Calculated properties

## Au5HBr4 (I4/mmm)
r2SCAN results
remark: doubtful: the gap is so narrow that the bands may be crossed or inverted
calculated smallest direct gap: 0.144 eV

## ZnMgO2 (C2/m), +1.5% biaxial strain in the (001) plane
PBE results
calculated smallest direct gap: 2.235 eV
expt.: ZnMgO2 (alloy, P63mc): band gap = 4.5 eV (film)